DFT (PBEsol) run on Ti₄NbN₅ in Immm, #71 finished: cell length a = 2.993 Å, unit-cell edge length b = 4.248 Å, unit-cell parameter c = 15.04 Å, density = 6.155 g cm⁻³, ⟨d_NN⟩ = 2.104 Å
PBE+U run on ordered Rb₀.₅Na₃.₅MnO₃ in C2/m, #12 finished: E_f = -1.58 eV per atom
HSE03 run on CsVMo₂O₈ in P-3m1, #164, pressurized to 4 GPa finished: net magnetization = 0.17 μB/atom
PBE+D3(BJ) run on AuCu₇O₄ in C2/m, #12 finished: conduction-band effective mass = 1.40 m₀
DFT (PBE) run on SrRuO₃ in Imma, #74, (001) biaxial strain, ε = +1.5% finished: net magnetization = 0.39 μB/atom [measured: unstrained SrRuO3 (orthorhombic perovskite, Pnma): saturation moment per atom 0.32 μB (single crystal, magnetization)]
PW91 run on CaSc₂Si₂O₈ in P-3c1, #165 (remark: doubtful: it includes the strain energy of another functional's geometry) finished: E_f = -3.13 eV per atom
DFT (PBEsol) run on SrScIr4 in F-43m, +4.5% biaxial strain in the (001) plane, other dimensions held finished: near-Fermi-level density of states (DOS, window half-width ≈ 0.2 eV) = 0.820 states/eV per atom, total energy per atom referenced to zero strain = 74.37 meV/atom, mean in-plane stress (negative in compression) = 13.37 GPa
DFT (PBEsol) run on Ru2NiAl3 in Cmmm, +1.5% biaxial strain in the (001) plane, other dimensions held finished: total energy per atom referenced to zero strain = 8.033 meV/atom, mean in-plane stress (negative in compression) = 6.726 GPa
DFT (r2SCAN) run on ordered Sn₀.₂Si₀.₃Ge₀.₅ in Imm2, #44, +1.5% [010] uniaxial strain finished: cell length a = 4.069 Å, unit-cell edge length b = 20.65 Å, unit-cell parameter c = 5.751 Å, density = 4.706 g cm⁻³, ⟨d_NN⟩ = 2.458 Å, shortest center-to-vertex distance in the Si coordination polyhedron = 2.421 Å
AM05 run on Sr₂YRuO₆ in R-3, #148 finished: highest spin magnetic moment among all atomic sites = 1.849 μB [measured: Sr2YRuO6 (ordered perovskite): ordered moment 1.85 μB (for Ru, bulk, Type I antiferromagnetic)]
PET-OMAD-S (machine-learned potential) run on cubic SrTiO3 in Pm-3m, +1% uniaxial strain along [001] finished: lowest ω_opt(Γ) (< 0 if imaginary) = -130.2 cm⁻¹
DFT (PBE) run on Co₆GeSi₅ in Pmm2, #25 (remark: doubtful: it includes the strain energy of another functional's geometry) finished: E_f = -0.31 eV per atom
DFT (PBE) run on La11Co4Tl4In5 in Cmmm finished: mean atomic volume = 27.5 Å3/atom
DFT (PBE) run on Bi2RuAlO6 in P4/mmm finished: density = 9.012 g cm⁻³, ⟨d_NN⟩ = 2.074 Å, cell length a = 3.886 Å, unit-cell parameter c = 7.834 Å, avg. NN distance at the Ru site (6 neighbors) = 1.973 Å
DFT (PBE) run on TiNiSi₄ in R-3m, #166 finished: near-Fermi-level density of states (DOS, window half-width ≈ 0.2 eV) = 0.342 states/eV per atom
rSCAN run on PtIn₂ in Fm-3m, #225 (remark: doubtful: it includes the strain energy of another functional's geometry) finished: E_f = -0.58 eV per atom